Computed values

LaZnAsO (R-3m)
functional: HISS
computed smallest direct gap: 1.990 eV
measured: LaZnAsO (tetragonal ZrCuSiAs-type, P4/nmm): band gap 1.5 eV (quoted from earlier work)

LuMoO4Br (P-1), +1.6% uniaxial strain along [001], other dimensions held
functional: DFT (r2SCAN)
lowest optical phonon at the zone centre (negative if imaginary): 52.71 cm⁻¹

Ca2Au3 (P-3m1)
functional: DFT (r2SCAN)
resistivity times mean free path, ρλ (along c): 17.46 10⁻¹⁶ Ω m²

β-silicon nitride
functional: hybrid DFT (HSE06)
computed smallest direct gap: 6.022 eV
measured: Si3N4 (cubic spinel, Fd-3m): band gap 4.8 eV (powder, soft X-ray absorption and emission spectroscopy)